S3Zr [Cmcm] (P = 4.5 GPa) was studied in GFN1-xTB (tight binding) (remark: doubtful: it relaxed to a cell whose proportions differ from the given one's by over 8%), where its average volume per atom equals 17.9 Å³/atom. Within DFT-r2SCAN, Fe2S6Te [P4_2/mnm] (P = 10 GPa) is found to have an average volume per atom of 16.8 Å³/atom. AgIn9Ni5 [P31m] (-1% (0001) biaxial strain) was studied in MACE-MPA-0 (machine-learned potential), where its average volume per atom equals 18.8 Å³/atom. Within TM, γ-H2Mg [Pbcn] (uniaxially strained by -0.8% along [010]) is found to have an average volume per atom of 9.5 Å³/atom. Measurements on unstrained H2Mg (P42/mnm) find a volume of 10.27 Å³/atom (diffraction). Within r2SCAN+D3(BJ), C28H24N2O4S4 [P-1] (at 0.5 GPa) is found to have an average volume per atom of 9.7 Å³/atom. When C28H24N2O4S4 (P-1) at ambient pressure is measured, the volume is 10.78 Å³/atom (296 K, diffraction). Within r2SCAN+rVV10, Ta5WCo4 [P4/mmm] (at 3 GPa) is found to have an average volume per atom of 14.3 Å³/atom. Within DFT-PBEsol, F3NaYb [Pm-3m] is found to have an average volume per atom of 15.8 Å³/atom. Within PET-MAD-S 1.6 (machine-learned potential), CSi9Sn4 [Cm] (uniaxially strained by -1.6% along [001]) is found to have an average volume per atom of 21.5 Å³/atom. K3Li2Nb5O15 [P4/mbm] (+1.5% (110) biaxial strain) was studied in DFT-r2SCAN, where its average volume per atom equals 13.0 Å³/atom. Within PET-OMAD-S+D3(BJ) (machine-learned potential), C6H7NO3 [P21/m] (at 1.5 GPa) is found to have an average volume per atom of 8.1 Å³/atom. Experiment gives C6H7NO3 (P21/m) at ambient pressure a volume of 9.54 Å³/atom (200 K, diffraction). CdCu [P4/mmm] was studied in mBEEF, where its average volume per atom equals 15.9 Å³/atom. Within DFT-PBEsol, Al4Hf4Ir4Mn2NiPt [I-42m] is found to have an average volume per atom of 14.8 Å³/atom. Within DFT-HSE06, Al4Ir5RuTa2 [I4/mmm] is found to have an average volume per atom of 14.0 Å³/atom. Within DFT-HSE06, Al4Fe7In [P-3m1] is found to have an average volume per atom of 13.7 Å³/atom. AuCa2In4Li [Amm2] was studied in DFT-r2SCAN, where its average volume per atom equals 23.9 Å³/atom. AgAlCu2Ni12 [P-1] (+1.5% (010) biaxial strain) was studied in DFT-PBEsol, where its average volume per atom equals 11.1 Å³/atom. HgInGa4Se8 [P-42m] (-0.5% biaxial strain in the (001) plane) was studied in DFT-r2SCAN, where its average volume per atom equals 26.6 Å³/atom. Ta2Ir5Co [Amm2] was studied in PET-OMat-S (machine-learned potential), where its average volume per atom equals 14.7 Å³/atom. Ga2Al4AsSb5 [P3m1] was studied in DFT-r2SCAN, where its average volume per atom equals 28.2 Å³/atom. Within DFT-r2SCAN, BiHfSc [I4/mmm] is found to have an average volume per atom of 23.8 Å³/atom. zincblende MgTe was studied in PET-MAD-S 1.6 (machine-learned potential), where its average volume per atom equals 33.7 Å³/atom. As measured, MgTe (P63mc) has a volume of 32.42 Å³/atom (diffraction). Co7Cr [P-6m2] was studied in MEAM (force field), where its average volume per atom equals 11.1 Å³/atom. BaMn2As2 [I4/mmm] (+2% biaxial strain in the (100) plane) was studied in MACE-MPA-0 (machine-learned potential), where its average volume per atom equals 21.1 Å³/atom. BaNi2O3 [Cmmm] was studied in DFT-PBEsol, where its average volume per atom equals 14.2 Å³/atom.